When the (110) face of tetragonal ordered CoGa0.8Al0.2 (P4/mmm) (d_slab = 8.0 Å) is calculated with LDA, the electronic density of states near the Fermi level (within about 0.2 eV) is 0.802 states/eV per atom.
We ran HISS+SOC on the (100) face of tetragonal Ag2Sn (I4/mmm) (d_slab = 5.5 Å) (remark: doubtful: it includes the strain energy of another functional's geometry) and found that its surface energy per unit area is 0.6 J/m².
We ran PBEsol on substitutional O on the N site in rhombohedral ordered Hf0.5Ti0.5N (R-3m) (1/14 substitution) and found that its electronic density of states near the Fermi level (within about 0.4 eV) is 0.398 states/eV per atom.
When substitutional Ga on the Si site in clinopyroxene CaMnSi2O6 (1/8 substitution) is calculated with PBEsol (remark: not the ground state), the total spin moment m_s of the cell is 19 Bohr magnetons and the maximum site-projected spin moment is 4.211 Bohr magnetons.
When Te substituting for Mg in MgCN2 (R-3m) (1 in 8) is calculated with r2SCAN+SOC (remark: doubtful: it includes the strain energy of another functional's geometry), the ΔE_sub is 7.5 eV.
When neutral interstitial O in tetragonal lead(II) squarate (PbC4O4) (I41/amd) (36-atom host supercell) is calculated with LDA, the total spin moment m_s of the cell is 2 Bohr magnetons and the maximum site-projected spin moment is 1.573 Bohr magnetons.
We ran PBEsol on the (010) face of monoclinic CaNi2In2 (C2/m) (d_slab = 11.9 Å) and found that its E_vac − E_F is 3.8 eV.
We ran r2SCAN on a neutral vanadium monovacancy (6-fold site) in trigonal VTaC2 (P3) (36-atom host supercell) and found that its average outward relaxation of the first-neighbor shell around the defect is 0.371 Å and its max. displacement of host atoms is 0.590 Å.
When a neutral O interstitial in VW2TaS8 (P3m1) (36-atom cell) is calculated with r2SCAN+D3(BJ), the electronic density of states near the Fermi level (within about 0.4 eV) is 0.229 states/eV per atom, the spin polarisation in the vicinity of the Fermi level is -22.36 %, the total spin moment m_s of the cell is 4.109 Bohr magnetons and the maximum site-projected spin moment is 0.977 Bohr magnetons.
When Na substituting for Sr (next to 12 Rh and 6 Zn) in Sr2Rh5Zn5 (Pmmm) (1 in 4) is calculated with HSE06, the electronic density of states near the Fermi level (within about 0.4 eV) is 0.350 states/eV per atom.
When a neutral I vacancy (site 2 of 2) in SnI2O6F2 (P21) (44-atom cell, from the pure elements) is calculated with optB86b-vdW (remark: doubtful: it includes the strain energy of another functional's geometry), the defect formation enthalpy ΔH_f is 4.2 eV.
We ran r2SCAN on orthorhombic TaNiP (Pnma) and found that its electronic density of states near the Fermi level (within about 0.4 eV) is 0.304 states/eV per atom.
When Ag4CuS2 (R-3m) is calculated with PBEsol, the E_form is 0.0 eV/atom.
When the (001) face of monoclinic Sr3Au2Sn2 (C2/m) (d_slab = 7.6 Å) is calculated with PBEsol, the surface energy per unit area is 0.7 J/m².
We ran r2SCAN+rVV10 on orthorhombic AgNCO (Cmcm) and found that its lattice parameter along the a axis is 3.564 Å, its b-axis lattice constant is 10.99 Å and its c-axis lattice parameter is 5.843 Å. In the lab, it shows a = 3.88, b = 10.752, c = 5.804 Å (crystal structure redetermination, on the paper's own axes).
We ran PBEsol on substitutional C on the N site in tetragonal Ba2IrAgN (P4/mmm) (1/6 substitution) and found that its ΔE_sub is 1.7 eV.
We ran PBEsol on orthorhombic HfTiMoC2N (Imm2) and found that its electronic density of states near the Fermi level (within about 0.4 eV) is 0.377 states/eV per atom and its mixing enthalpy with respect to Imm2 Hf2MoC2N and Imm2 Ti2MoC2N is 6.683 meV/atom.
When the (11-20) face of trigonal MnCu3Al6 (P3m1) (d_slab = 4.1 Å) is calculated with HSE12s, the spin polarisation in the vicinity of the Fermi level is -13.47 % and the maximum site-projected spin moment is 4.431 Bohr magnetons.
We ran LDA on the (010) face of monoclinic Ga2SeTe2 (Cc) (d_slab = 10.5 Å) and found that its conduction band minimum below the vacuum level is 4.5 eV.
When monoclinic Nb2CoSi2 (C2/m) is calculated with HSE06 (remark: doubtful: it includes the strain energy of another functional's geometry), the E_form is -0.6 eV/atom.
We ran HSE06 on substitutional Cr on the Mo site in tetragonal HfMoO4 (I41/amd) (1/4 substitution) (remark: doubtful: it includes the strain energy of another functional's geometry) and found that its ΔE_sub is 1.1 eV.
We ran PBEsol+SOC on CuAl2-type dichromium boride and found that its electronic density of states near the Fermi level (within about 0.2 eV) is 0.898 states/eV per atom.
We ran TM on the (110) face of tetragonal PtAu3 (P4/mmm) (d_slab = 6.1 Å) and found that its electronic density of states near the Fermi level (within about 0.2 eV) is 0.452 states/eV per atom.
When trigonal Pd2SnSe3 (P-3) is calculated with r2SCAN, the electronic density of states near the Fermi level (within about 0.4 eV) is 0.488 states/eV per atom.
We ran PBEsol on a neutral Ba monovacancy (site 1 of 2) in trigonal Ba3FeTa2O9 (P-3m1) (30-atom host supercell) and found that its electronic density of states near the Fermi level (within about 0.4 eV) is 0.033 states/eV per atom, its spin polarisation in the vicinity of the Fermi level is 12.14 %, its total spin moment m_s of the cell is 10 Bohr magnetons and its maximum site-projected spin moment is 3.849 Bohr magnetons.
We ran PBEsol on a thin (110)-oriented layer of Nb4VC5 (≈9-Å-thick layer, film plane {321} in the underlying cubic frame, outermost Nb exchanged for Cr) and found that its E_vac − E_F is 4.4 eV.
When the (010) face of orthorhombic ordered Mg0.2Cd0.4Hg0.4Te (Imm2) (d_slab = 9.2 Å) is calculated with HSE06, the valence band maximum below the vacuum level is 5.7 eV.
We ran r2SCAN+rVV10 on monoclinic lead titanium oxide (PbTiO3) (P21/m) and found that its theoretical max. energy gap near E_F is 3.305 eV and its theoretical gap between the highest occupied and lowest unoccupied levels is 3.305 eV.
When tetragonal Sc4ZrN4 (I4/m) is calculated with r2SCAN, the electronic density of states near the Fermi level (within about 0.2 eV) is 0.311 states/eV per atom.
We ran HSE06 on a neutral Ir-on-Ni antisite in YScIrNi (F-43m) (32-atom cell) and found that its electronic density of states near the Fermi level (within about 0.4 eV) is 0.427 states/eV per atom.
We ran MVS on the (0001) face of trigonal Pd2TeSe6 (P-31m) (d_slab = 9.7 Å) and found that its E_vac − E_F is 5.4 eV.
When substitutional S on the Te site (site 1 of 2) in monoclinic ordered CdSe0.6Te0.4 (Cm) (1/6 substitution) is calculated with r2SCAN, the lattice parameter along the a axis is 7.666 Å, the b-axis lattice constant is 4.426 Å, the c-axis lattice parameter is 18.23 Å, the mean distance between the dopant and its 4 nearest neighbours is 2.561 Å and the relative variation of the volume per atom is -2.206 %.